nickel(II) bromide in #166, +1.6% biaxial strain in the (0001) plane; vdW-DF-C09 (remark: doubtful: differences from other cells or methods may come from unequal k-meshes, smearings or other settings; without LO-TO splitting); highest Γ-point phonon frequency 198 cm⁻¹
Cs2BiPb3 in R-3m; SevenNet-l3i5 (machine-learned potential) (remark: without LO-TO splitting); highest Γ-point phonon frequency 60 cm⁻¹
LuYSn6 in P4/mmm; SevenNet-0 (machine-learned potential) (remark: without LO-TO splitting); highest Γ-point phonon frequency 77 cm⁻¹
LaB2 in #191, +1.5% biaxial strain in the (11-20) plane; PBEsol (remark: without LO-TO splitting); highest Γ-point phonon frequency 605 cm⁻¹
Ti2Ta2NbRu5 in #123; SevenNet-0 (machine-learned potential) (remark: without LO-TO splitting); highest Γ-point phonon frequency 234 cm⁻¹
alpha-PbO2-type tin dioxide in #60, -0.75% uniaxial strain along [100]; r2SCAN (remark: without LO-TO splitting); highest Γ-point phonon frequency 746 cm⁻¹ [measured: unstrained SnO2 (rutile, P42/mnm): highest zone-centre phonon = 777 cm⁻¹ (single crystal, B2g mode)]
TiZn2Ge in P4/mmm; SevenNet-0 (machine-learned potential) (remark: without LO-TO splitting); highest Γ-point phonon frequency 224 cm⁻¹
Na2TaBiO6 in Fm-3m, at 12 GPa; PET-MAD-S 1.6+D3(BJ) (machine-learned potential) (remark: without LO-TO splitting); highest Γ-point phonon frequency 1002 cm⁻¹
Nb2O5 in Pmmn; PBEsol (remark: without LO-TO splitting); highest Γ-point phonon frequency 964 cm⁻¹ [measured: Nb2O5 (H, P2/m): highest zone-centre phonon = 995 cm⁻¹ (298 K)]
MgO in P63mc; PBE (remark: without LO-TO splitting); highest Γ-point phonon frequency 637 cm⁻¹ [measured: MgO (rocksalt, Fm-3m): highest zone-centre phonon = 401 cm⁻¹ (powder, IR absorption)]
B2 HfRu, -2% biaxial strain in the (110) plane; MACE-MPA-0 (machine-learned potential) (remark: without LO-TO splitting); highest Γ-point phonon frequency 168 cm⁻¹
TaVN2 in #187, +1% biaxial strain in the (0001) plane; PBEsol (remark: without LO-TO splitting); highest Γ-point phonon frequency 641 cm⁻¹
Na2O in Pn-3m; MACE-MPA-0 (machine-learned potential) (remark: without LO-TO splitting); highest Γ-point phonon frequency 436 cm⁻¹
Li5NCl2 in #166; PET-MAD-S 1.6+D3(BJ) (machine-learned potential) (remark: without LO-TO splitting); highest Γ-point phonon frequency 712 cm⁻¹
AgCuS in Cmcm, +1.5% biaxial strain in the (001) plane; PBEsol (remark: doubtful: it relaxed to a cell whose proportions differ from the given one's by over 8%; without LO-TO splitting); highest Γ-point phonon frequency 295 cm⁻¹
HfN in P63/mmc, +2.4% uniaxial strain along [0001]; MACE-MPA-0 (machine-learned potential) (remark: without LO-TO splitting); highest Γ-point phonon frequency 538 cm⁻¹